Calculated properties

Bi2Cl2I3Br [P1] was studied in PET-OMat-S+D3(BJ) (machine-learned potential), where its atomic volume equals 38.3 Å³/atom.

MgHgTe2 [Pmn21] (at 1 GPa) was studied in r2SCAN, where its atomic volume equals 33.8 Å³/atom.

cubic NaCuS [F-43m] was studied in PET-MAD-S 1.6+D3(BJ) (machine-learned potential), where its atomic volume equals 17.0 Å³/atom.

orthorhombic MoSi2C3 [Imm2] was studied in r2SCAN, where its atomic volume equals 11.2 Å³/atom.

Within SOGGA, cubic ScRu3C [Pm-3m] is found to have an atomic volume of 13.0 Å³/atom.

tetragonal AgH4MoNO4 [I-4] was studied in rVV10, where its atomic volume equals 13.1 Å³/atom.

Zr4Pd4LiAg3 [Imm2] was studied in HSE06, where its atomic volume equals 17.8 Å³/atom.

Within PBEsol, tetragonal HfCu6Ga [P4/mmm] is found to have an atomic volume of 13.1 Å³/atom.

Within PET-MAD-S 1.6 (machine-learned potential), monoclinic Ca3Hf2ZrSb6 [Cm] is found to have an atomic volume of 28.4 Å³/atom.

cubic MoSi [P2_13] was studied in r2SCAN, where its atomic volume equals 14.3 Å³/atom.

trigonal Ba3SrTa2O9 [P-3m1] was studied in r2SCAN, where its atomic volume equals 15.5 Å³/atom. Experimentally, Ba3SrTa2O9 (P63/mmc) has a volume of 16.34 Å³/atom (diffraction).

Within r2SCAN, tetragonal V2MoCu [P4/mmm] is found to have an atomic volume of 13.4 Å³/atom.

stannite Cu2HgGeS4 [I-42m] was studied in PBEsol, where its atomic volume equals 19.5 Å³/atom. Experiment gives Cu2HgGeS4 (I-42m) a volume of 19.84 Å³/atom (diffraction).

AgCu2I4 [P-42m] (-2.4% biaxial strain in the (001) plane) was studied in PBEsol, where its atomic volume equals 30.4 Å³/atom.

Within r2SCAN, monoclinic Hg6S3SeTe2 [C2/m] is found to have an atomic volume of 24.1 Å³/atom.

Within vdW-DF2, Au2CdSiS4 [Pmn21] is found to have an atomic volume of 25.3 Å³/atom.

Within BEEF-vdW, orthorhombic Y2Pt2Ni [Immm] is found to have an atomic volume of 20.3 Å³/atom.

Within r2SCAN, BaSrPd2Si2Ge4 [Amm2] is found to have an atomic volume of 20.5 Å³/atom.

Within HISS, rhombohedral ordered In0.5Al0.5As0.75Sb0.25 [R3m] (uniaxially strained by +3% along [1-100]) is found to have an atomic volume of 27.1 Å³/atom.

tetragonal ZnInGaSe4 [I-4] was studied in BEEF-vdW, where its atomic volume equals 27.0 Å³/atom.

Within HSE06, monoclinic Ca3Hf2ZrN6 [C2/m] is found to have an atomic volume of 13.1 Å³/atom.

Within PET-MAD-S 1.6 (machine-learned potential), orthorhombic La2PdSi3 [Pmm2] (+1% isotropic strain within the (001) plane) is found to have an atomic volume of 22.3 Å³/atom.

orthorhombic Mg2ZnS2Se [Cmc2_1] was studied in LDA, where its atomic volume equals 22.2 Å³/atom.

Within MS-PBEl, orthorhombic Y3Au3Ag3Al2Ga [Imm2] is found to have an atomic volume of 19.6 Å³/atom.

Within r2SCAN, In2Al3N5 [R3m] (at 15 GPa) is found to have an atomic volume of 11.5 Å³/atom.

Within HSE06, tetragonal CuAgHgSnS4 [I-4] (+0.75% isotropic strain within the (001) plane) is found to have an atomic volume of 23.2 Å³/atom.

Within MACE-MPA-0 (machine-learned potential), orthorhombic RuAgO3 [Pmmm] is found to have an atomic volume of 12.4 Å³/atom.

Within r2SCAN, perovskite potassium metatantalate (uniaxially strained by +1.2% along [001]) is found to have an atomic volume of 12.8 Å³/atom. In experiments on unstrained KTaO3 (Pm-3m), the volume is 12.69 Å³/atom (298 K, diffraction).

Within vdW-DF-C09, gamma-gallium monoselenide [R3m] is found to have an atomic volume of 24.4 Å³/atom. When GaSe (P63/mmc) is measured, the volume is 24.13 Å³/atom (diffraction).

rhombohedral Cu3In4 [R-3m] was studied in r2SCAN, where its atomic volume equals 18.5 Å³/atom.

Within r2SCAN, LaHfPd2Ga2 [P-3m1] is found to have an atomic volume of 20.2 Å³/atom.

triclinic ordered WOI2.5Br1.5 [P1] was studied in vdW-DF2, where its atomic volume equals 33.3 Å³/atom.